## potassium phosphide (K3P11) (Pbcn)
r²SCAN+rVV10 results
mean Bader atomic volume of potassium: 22.5 Å³
mean Bader atomic volume of phosphorus: 27.4 Å³

## intermetallic Co2NiGa4 (I4/mmm)
r²SCAN results
mean atomic volume: 13.1 Å^3/atom

## C17H18N4S (P-1)
r²SCAN+rVV10 results
closest H–N contact distance: 1.02 angstrom
closest C–H contact distance: 1.08 angstrom
closest C–N contact distance: 1.29 angstrom
dNN(C–C): 1.38 angstrom
closest C–S contact distance: 1.68 angstrom

## Hg3AsI3 (Pm)
r²SCAN+rVV10 shifted to the HSE06 gap results
calculated absorption edge offset above Eg: 0.03 eV
lowest photon energy with direct absorption coefficient α_dir ≥ 10 μm⁻¹: 1.91 eV
α_direct at λ = 589 nm: 13 per μm
ideal solar cell efficiency η (thickness L = 0.5 μm, direct absorption): 30.8 %

## barium cobalt tantalum oxide (Ba2CoTaO6) (Immm)
HSE06 results
largest unsigned sphere-projected magnetic moment among cobalt sites: 3.14 Bohr magnetons
largest unsigned sphere-projected magnetic moment among oxygen sites: 0.11 Bohr magnetons

## C3H18N9O8Ta (Pc)
r²SCAN+rVV10 results
E_form: -0.55 eV per atom

## calcium aluminum germanide (Ca3Al2Ge3) (Cmcm)
r²SCAN results
mean Bader atomic volume of calcium: 15.2 Å³
mean Bader atomic volume of aluminum: 11.9 Å³
mean Bader atomic volume of germanium: 37.6 Å³

## barium iron selenide (BaFe2Se3) (Pm)
r²SCAN+rVV10 results
mean atomic volume: 24.7 Å^3/atom
observed: BaFe2Se3 (Pnma): volume 25.21 Å³/atom (300 K, diffraction)